Simulation summary

Compound & Symmetry & Theory & Result & measured \\
\hline
cubic SrF2 & Fm-3m & r²SCAN+D3 & unit-cell edge length a 5.772 Å & a = 5.794 Å (fluorite type (C1)) \\
AlB2-type TaB2 & P6/mmm & BEEF-vdW & isotropic shear modulus 197 GPa; isotropic Young's modulus 487 GPa; isotropic Poisson's ratio 0.235; C11 597 GPa; C12 143 GPa; C13 210 GPa & shear modulus 228 GPa (powder), Young's modulus 478 GPa (ceramic, 298 K, extrapolated to zero porosity) \\